{"formula": "InSe", "sg": "I4/mmm", "xc": "r²SCAN+D3(BJ)", "crystal density [g/cm3]": 6.548, "mean nearest-neighbour distance [Å]": 2.642, "unit-cell parameter a [Å]": 4.143, "c lattice constant [Å]": 11.45, "minimum nearest-neighbour distance for In [Å]": 2.642, "measured": "InSe (phase not stated): density 5.55 g/cm³"}
{"formula": "WMoPtAl", "sg": "F4̄3m", "xc": "MACE-MPA-0 (machine-learned potential)", "lowest Γ-point phonon frequency excluding acoustic modes (imaginary reported as negative) [cm⁻¹]": 97.04}
{"formula": "Sc₂ZnC", "sg": "P6₃/mmc", "xc": "DFT-PBEsol", "enthalpy of formation [eV/atom]": -0.4}
{"formula": "AuPbAs", "sg": "P3m1", "xc": "hybrid DFT (HSE06)", "density of states within about 0.2 eV of the Fermi energy [states/eV per atom]": 0.158}
{"formula": "ordered Al₀.₂₅In₀.₇₅P", "sg": "P4̄3m", "case": "uniaxially strained by -2% along [111]", "xc": "DFT (r2SCAN)", "lowest Γ-point phonon frequency excluding acoustic modes (imaginary reported as negative) [cm⁻¹]": 68.92, "average high-frequency dielectric constant": 8.886, "direction-averaged n(0)": 2.981}
{"formula": "Cu4Hg2SiGeS8", "sg": "Pm", "case": "+1% uniaxial strain along [100], other dimensions held", "xc": "MS-B86bl", "computed bandgap energy [eV]": 0.4}
{"formula": "ordered Zr₀.₅Ti₀.₅S₂", "sg": "Imma", "xc": "DFT (r2SCAN)", "Zr–neighbour distance averaged over the 6 closest atoms [Å]": 2.556}
{"formula": "VCu₂Al", "sg": "Fm3̄m", "xc": "DFT-PBEsol", "elastic tensor component C12 [GPa]": 144.8, "elastic tensor component C44 [GPa]": 110.3, "largest on-site spin moment [Bohr magnetons]": 1.202, "Hill-averaged Poisson ratio": 0.351}
{"formula": "Cr₂CP₂", "sg": "C2/m", "case": "with the lattice vectors of V₂CP₂", "xc": "HSE06+D3(BJ)", "density of states within about 0.2 eV of the Fermi energy [states/eV per atom]": 0.549}
{"formula": "ordered Mg₀.₅Cd₀.₅O", "sg": "I4̄2d", "xc": "DFT (r2SCAN)", "me* [mₑ]": 0.27}
{"formula": "Na3LuBrCl5", "sg": "P1", "xc": "DFT-PBEsol", "ε(0)": 7}
{"formula": "LiTaIrGa", "sg": "F4̄3m", "case": "with the lattice vectors of LiTaIrAl", "xc": "MVS", "computed minimum direct band gap [eV]": 1.819}
{"formula": "BaCaBiTaO₆", "sg": "Cm", "xc": "hybrid DFT (HSE06)", "computed bandgap energy [eV]": 3.8}
{"formula": "NbSn₂PtSe₈", "sg": "P2/m", "xc": "HSE06+D3(BJ)", "enthalpy of formation [eV/atom]": -0.5}
{"formula": "CaN₆", "sg": "Fddd", "xc": "HSE12s", "computed minimum direct band gap [eV]": 4.870}
{"formula": "YNiB₂", "sg": "Amm2", "xc": "PBEsol+SOC", "computed bandgap energy [eV]": 0.0}
{"formula": "WIr2Ga", "sg": "P4/mmm", "case": "on the lattice of TaIr2Ga", "xc": "DFT-PBEsol", "(ρλ)_ab [10⁻¹⁶ Ω m²]": 13.08, "ρλ figure of merit for c-axis transport [10⁻¹⁶ Ω m²]": 13.17}
{"formula": "Sn3Se4Te2", "sg": "P3m1", "case": "at 1 GPa", "xc": "DFT (LDA)", "remark": "doubtful: it relaxed to a cell whose proportions differ from the given one's by over 8%", "density of states within about 0.2 eV of the Fermi energy [states/eV per atom]": 0.399}
{"formula": "hexagonal Ni₃Sn", "case": "(0001) biaxial strain, ε = -0.8%", "xc": "optB88-vdW", "volume per atom [Å3/atom]": 13, "measured": "unstrained Ni3Sn (P63/mmc): volume 12.89 Å³/atom (diffraction)"}
{"formula": "K₂OsO₂Br₂Cl₂", "sg": "Fmmm", "xc": "MACE-MPA-0+D3(BJ) (machine-learned potential)", "remark": "doubtful: the cell and its end members may not have kept one structure", "ΔH_mix relative to K₂OsO₂Cl₄ (I4/mmm) and K₂OsO₂Br₄ (I4/mmm) [meV per atom]": -2.084}
{"formula": "La2Y2O4TeSe", "sg": "Amm2", "xc": "hybrid DFT (HSE06)", "computed bandgap energy [eV]": 2.9}
{"formula": "Pt₃Pd₅", "sg": "R3̄m", "xc": "DFT (r2SCAN)", "bulk resistivity at room temperature [μΩ·cm]": 12}
{"formula": "ordered CdSe₀.₆Te₀.₄", "sg": "Immm", "xc": "SCAN+rVV10", "density of states within about 0.2 eV of the Fermi energy [states/eV per atom]": 0.175}
{"formula": "GaAl₂As₃", "sg": "P3m1", "case": "(101̄0) biaxial strain, ε = -2%", "xc": "DFT (r2SCAN)", "ΔE vs. the undeformed cell [meV per atom]": 9.449, "average in-plane normal stress (+ tensile, − compressive) [GPa]": -3.315}